Calculated properties

tetragonal BaWO4, +3% biaxial strain in the (001) plane, other dimensions held by DD-r2SCANH => calculated smallest direct gap 8.018 eV
orthorhombic GeO (#31) by DFT-LDA => calculated smallest direct gap 1.792 eV
rhombohedral Sn2Bi2STe4 (#160) by MN15 => calculated smallest direct gap 1.628 eV
1T-PtS2 (P-3m1), +1.12% shear strain between [1-100] and [0001] by M05-2X => calculated smallest direct gap 3.773 eV
BaSnF6 (R-3) by M06-2X => calculated smallest direct gap 11.72 eV
rhombohedral CaB2HfO6 (#167) by HSE => calculated smallest direct gap 6.958 eV
trigonal TiSn3S3Se5 (#156), +0.8% uniaxial strain along [1-100] by rVV10 (remark: doubtful: the cells may differ in a second way, such as a distortion that only some of them made, so their differences needn't come from the stated change) => calculated smallest direct gap 0.377 eV
fluorite CdF2 (#225), -2.25% uniaxial strain along [111], other dimensions held by evGW@r2SCAN => calculated smallest direct gap 7.716 eV; vs expt.: unstrained CdF2 (Fm-3m): smallest direct gap 8.7 eV
orthorhombic CaN6 (#70) by HSE => calculated smallest direct gap 4.779 eV
zincblende BeSe, +1.2% biaxial strain in the (111) plane by HSE => calculated smallest direct gap 5.243 eV, energy relative to the unstrained cell 2.814 meV/atom, mean in-plane stress, positive in tension 2.241 GPa; vs expt.: unstrained BeSe (zincblende, F-43m): smallest direct gap 5.5 eV (direct gap at zone centre)
tetragonal RbCaH2F (#123), +1.6% uniaxial strain along [100] by HSE => calculated smallest direct gap 4.251 eV
tetragonal YInAl2N4 (#82) by MS1 => calculated smallest direct gap 2.506 eV
zincblende BP, -3.6% uniaxial strain along [001] by TASK => calculated smallest direct gap 3.137 eV; vs expt.: BP (F-43m): smallest direct gap 4.25 eV (film, photo- and electroreflectance)
PbZn2Te3 (Imm2) by HSE => calculated smallest direct gap 2.256 eV
tetragonal Al7P2As2Sb3 (#119) by r²SCAN => calculated smallest direct gap 1.213 eV
InScAl2Sb4 (I-4) by LAK => calculated smallest direct gap 1.455 eV
monoclinic BaBiO3 (#12), -2% biaxial strain in the (001) plane by HSE12s => calculated smallest direct gap 2.251 eV, energy relative to the unstrained cell 7.912 meV/atom, mean in-plane stress, positive in tension -3.976 GPa
orthorhombic ScGe2TaO6 (#38) by MS1 => calculated smallest direct gap 3.541 eV
rhombohedral HgZnSSe (#160) by GW (G₀W₀@r2SCAN) => calculated smallest direct gap 0.519 eV
tetragonal MgHg3Te4 (#121) by HSE => calculated smallest direct gap 0.731 eV
SnSi7 (Cm), -0.8% biaxial strain in the (001) plane by GW (G₀W₀@HSE06) => calculated smallest direct gap 1.183 eV
orthorhombic Hf2N2S (#71), -3.6% uniaxial strain along [010], other dimensions held by HSE => calculated smallest direct gap 3.293 eV
4H-ZnS (P63mc), +1.6% uniaxial strain along [0001], other dimensions held by WC => calculated smallest direct gap 2.279 eV; vs expt.: unstrained ZnS (4H, P63mc): band gap 3.85 eV
orthorhombic Rb2Li2ZnCdSe4 (#21), on the lattice of Rb2Li2MgZnSe4 by evGW0@PBEsol => calculated smallest direct gap 3.087 eV